{"compound": "Ti₂SiGeO₈", "space_group": "I4̄m2", "method": "HSE", "V/N [Å³ per atom]": 10.0}
{"compound": "ordered HgSe₀.₄Te₀.₆", "space_group": "R3m", "system": "under uniaxial strain of +1.5% in the [11̄00] direction", "method": "DFT-LDA", "V/N [Å³ per atom]": 31.7}
{"compound": "Li", "space_group": "Im-3m", "measured": "volume 21.61 Å³/atom (293 K, diffraction)", "method": "DFT-LDA", "V/N [Å³ per atom]": 18.5}
{"compound": "LaAu₂Sn₂ intermetallic", "space_group": "I4/mmm", "method": "HSEsol", "V/N [Å³ per atom]": 23.7}
{"compound": "AgSb2", "space_group": "P-3m1", "method": "PET-MAD-S 1.6 (machine-learned potential)", "V/N [Å³ per atom]": 25.5}
{"compound": "ZrTiIr intermetallic", "space_group": "Imma", "method": "PET-OMAD-S (machine-learned potential)", "V/N [Å³ per atom]": 17.1}
{"compound": "ZnMoO4", "space_group": "I41/a", "system": "at 12 GPa", "measured": "ZnMoO4 (P-1) at ambient pressure: volume 14.27 Å³/atom (diffraction)", "method": "PET-OMat-S (machine-learned potential)", "V/N [Å³ per atom]": 10.4}
{"compound": "TaCuSi₂ (tantalum copper silicide)", "space_group": "P4/nmm", "method": "GGA-PBEsol", "V/N [Å³ per atom]": 13.7}
{"compound": "zinc cyanamide (ZnCN₂)", "space_group": "I4̄2d", "system": "under uniaxial strain of -1.5% in the [110] direction", "measured": "unstrained ZnCN2 (I-42d): volume 13.16 Å³/atom (293 K, diffraction)", "method": "GGA-PBEsol", "V/N [Å³ per atom]": 12.9}
{"compound": "HfAuLi₂ intermetallic", "space_group": "F4̄3m", "method": "vdW-DF3-opt2", "V/N [Å³ per atom]": 16.4}
{"compound": "pseudobrookite-type magnesium dititanate", "measured": "volume 11.37 Å³/atom (diffraction)", "method": "DFT-LDA", "V/N [Å³ per atom]": 11.0}
{"compound": "SrCa3S4", "space_group": "P4/mmm", "system": "+1.5% uniaxial strain along [110]", "method": "DFT-LDA", "V/N [Å³ per atom]": 23.0}
{"compound": "BaSbO3", "space_group": "R-3", "method": "r²SCAN", "V/N [Å³ per atom]": 15.3}
{"compound": "VRuCo₂ intermetallic", "space_group": "P4/mmm", "method": "r²SCAN", "V/N [Å³ per atom]": 11.5}
{"compound": "Cs₂Rb₂BeAsP", "space_group": "R3m", "system": "biaxially strained by +0.75% in the (0001) plane", "method": "r²SCAN", "V/N [Å³ per atom]": 40.4}
{"compound": "SnGeSeTe", "space_group": "R3m", "system": "biaxially strained by -1.5% in the (0001) plane", "method": "GGA-PBEsol", "V/N [Å³ per atom]": 26.0}